intermetallic MgPt6Al in P4/mmm by DFT-PBEsol → volume 14.7 Å³ per atom
AuAl in P213 by r2SCAN-L → volume 16.8 Å³ per atom
intermetallic La6InAgZn4 in I4/mmm, -2.4% axial strain in the [001] direction by PET-OMat-S (machine-learned potential) → volume 27.5 Å³ per atom
intermetallic LaAu4 in I4/mmm by hybrid DFT (HSE06) → volume 21.8 Å³ per atom
NaCl (sodium chloride) in Cmcm by rev-vdW-DF2 → volume 22.7 Å³ per atom [lab value: NaCl (Fm-3m): volume 22.43 Å³/atom (diffraction)]
MgSF in C2/m by SevenNet-0 (machine-learned potential) → volume 17.4 Å³ per atom
Zn4HgSTe4 in I-4 by DFT-PBEsol → volume 27.0 Å³ per atom
intermetallic CaScRh2 in P4/mmm by DFT (r2SCAN) → volume 18.0 Å³ per atom